Computed values

Calculations on Fe2 Ge1 Si1 (P4/mmm, tetragonal) with MACE-MPA-0 (machine-learned potential) yield a bulk modulus K of 275 GPa.
With PBEsol+DMFT, we obtain for a 2D slab of As1 Ni5 Te2 (I4/mmm, tetragonal) (1 monolayer) a max. long-lived d moment (PM state) of 0.101 Bohr magnetons, a largest instantaneous d-shell moment m_inst of 0.992 Bohr magnetons and a quasiparticle mass renormalisation of 1.383.
Calculations on the v(S)⁰ defect in S1 Se1 Te2 W2 (P3m1, trigonal) (periodic cell with 24 atoms) with r²SCAN+rVV10 yield an average outward breathing displacement of the defect's nearest neighbours of -0.019 Å and a maximum host-atom displacement of 0.058 Å.
Calculations on Au1 Pd1 Sn2 Sr1 (P4/nmm, tetragonal) with DFT-r2SCAN yield a formation energy per atom of -0.67 eV atom⁻¹.
Calculations on the Zn(Ag) defect (5-fold site) in Ag3 Ba1 Sn1 (I4mm, tetragonal) (sublattice concentration 1/15) with PET-OMat-S (machine-learned potential) yield a ΔE_sub of -0.13 eV.
With DFT-r2SCAN, we obtain for IrNi5Zn6 (Cmmm) a formation energy per atom of -0.25 eV atom⁻¹.
With r²SCAN+rVV10, we obtain for Fe1 V2(112̄0) surface (P3̄m1, trigonal) (thickness t = 8.1 Å) a γ_surf of 3.38 J m⁻².
Calculations on La4Ti3O12 (R-3) with MACE-MPA-0 (machine-learned potential) yield a volume of 12.5 Å³/atom. Experiment gives it a volume of 12.33 Å³/atom (diffraction).